Simulation summary

## Rh1 Sr4 Zn3 in Pmm2
r²SCAN results
room-temperature resistivity: 43.0 μΩ·cm

## Ir1 Mg1 O6 Ru1 in P-31c
r²SCAN results
root mean square atomic displacement (Mg, ∥ c, 298 K): 0.077 angstrom
298 K rms displacement ⟨u_⊥c²⟩^(1/2) of magnesium atoms: 0.061 angstrom
root mean square atomic displacement (Ru, ∥ c, 298 K): 0.050 angstrom
298 K rms displacement ⟨u_⊥c²⟩^(1/2) of ruthenium atoms: 0.048 angstrom
root mean square atomic displacement (Ir, ∥ c, 298 K): 0.051 angstrom
298 K rms displacement ⟨u_⊥c²⟩^(1/2) of iridium atoms: 0.046 angstrom

## Mg4GeSi in R-3m, at 600 K
r²SCAN results
phonon frequency below which 50% of the heat is carried: 84 cm^-1
phonon frequency below which 90% of the heat is carried: 222 cm^-1

## cubic ZrPt3, n-type conduction
r²SCAN + SOC results
remark: The undoped crystal's own electrons and holes change the coefficient by 10 μV/K or more up to 10²¹ per cm³ at 300 K, up to 10²¹ at 600 K and up to 10²¹ at 900 K, and the second set's often at heavier doping and lower temperature too. Those values hang on the overlap, and on giving electrons and holes the same relaxation time. HSE06 gives these bands no gap
Seebeck coefficient at 900 K and a carrier concentration of 1e+18 cm⁻³: -24 μV K⁻¹
Seebeck coefficient at 900 K and a carrier concentration of 1e+19 cm⁻³: -24 μV K⁻¹
Seebeck coefficient at 900 K and a carrier concentration of 1e+20 cm⁻³: -26 μV K⁻¹
Seebeck coefficient at 900 K and a carrier concentration of 1e+21 cm⁻³: -40 μV K⁻¹

## Cd1 Ga4 P4 S1 in R3m
r²SCAN results
remark: signs depend on the cell's orientation
piezoelectric coefficient e15: -0.02 C m⁻²
piezoelectric coefficient e22: 0.04 C m⁻²
piezoelectric coefficient e31: 0.00 C m⁻²
piezoelectric coefficient e33: 0.00 C m⁻²

## Cu1 In1 S5 Zn3 in P1
r²SCAN results
atomic volume: 20.2 Å³ per atom

## Cs1 Se3 Sn1 in P-1
r²SCAN+rVV10 results
Cs phonon band center: 53 cm^-1
Sn phonon band center: 138 cm^-1
Se phonon band center: 128 cm^-1

## Mg2Mo3O8 in P63mc
r²SCAN and r²SCAN+U results
remark: signs depend on the cell's orientation
Pockels coefficient r51: 3.15 pm/V
Pockels coefficient r13: 1.47 pm/V
Pockels coefficient r33: -1.05 pm/V

## MgMoO4 in P2/c
r²SCAN results
electronic part of the relative permittivity (ε_el): 4.27
ionic dielectric constant: 8.26
optical index n: 2.07
birefringence Δn: 0.322
sub-bandgap reflectance: 0.121
electronic polarizability: 9.12 Å³ per formula unit
measured: MgMoO4 (C2/m): refractive index 1.82 (powder, at 589 nm, least principal value, grain immersion in white light)

## Cd1 Mg2 Te3 in Cc
r²SCAN+rVV10 results
Δa/a_0 in percent at a ΔV/V_0 of 1%: 0.33
percent change in lattice parameter b per 1% change in volume: 0.34
percent change in lattice parameter c per 1% change in volume: 0.32

## SrHfWO6 in P-31c
r²SCAN results
remark: without LO-TO splitting
highest-frequency Γ mode without LO–TO splitting: 791 cm^-1

## Ir8 Ni1 in I4/mmm
r²SCAN results
Eliashberg coupling constant λ: 0.46
relative contribution of the three lowest phonon branches to λ: 11 %
critical temperature for superconductivity: 0.91 K
anisotropic T_c: 0.99 K
McMillan T_c: 1.0 K
Allen–Dynes T_c: 1.0 K

## Al1 Ga1 Te4 Zn1 in I-4
r²SCAN+rVV10 and r²SCAN results
max. longitudinal piezo coefficient e: 0.07 C m⁻²
effective d_33 along the optimum direction: 1.2 pC/N
highest piezoelectric d constant for shear deformation: 3.0 pC/N
hydrostatic d coefficient magnitude: 0.0 pC/N
largest longitudinal open-circuit electric field per unit uniaxial stress: 12.9 mV m/N
largest squared thickness coupling factor: 0.1 %

## Pb1 Sb2 Te4 in R-3m
r²SCAN + SOC results
remark: The undoped crystal's own electrons and holes change the coefficient by 10 μV/K or more up to 10¹⁸ per cm³ at 300 K, up to 10¹⁹ at 600 K and up to 10²⁰ at 900 K, and the second set's often at heavier doping and lower temperature too. Those values hang on the gap, and on giving electrons and holes the same relaxation time. r2SCAN usually makes a gap too narrow. HSE06 gives these bands a gap of 0.12 eV
electrical conductivity per relaxation time σ/τ of the undoped material at 300 K: 0.25 ×10¹⁸ per Ω m s
electrical conductivity per relaxation time σ/τ of the undoped material at 600 K: 1.2 ×10¹⁸ per Ω m s
electrical conductivity per relaxation time σ/τ of the undoped material at 900 K: 3.1 ×10¹⁸ per Ω m s

## As1 Ga1 O1 Sr1 in P63mc, n-type conduction
HSE06 + SOC results
Seebeck coefficient at 900 K and a carrier concentration of 1e+18 cm⁻³: -536 μV K⁻¹
Seebeck coefficient at 900 K and a carrier concentration of 1e+19 cm⁻³: -342 μV K⁻¹
Seebeck coefficient at 900 K and a carrier concentration of 1e+20 cm⁻³: -181 μV K⁻¹

## W3MoS8 in P-6m2
r²SCAN+rVV10 results
gravimetric heat capacity (T = 300 K): 0.279 J g⁻¹ K⁻¹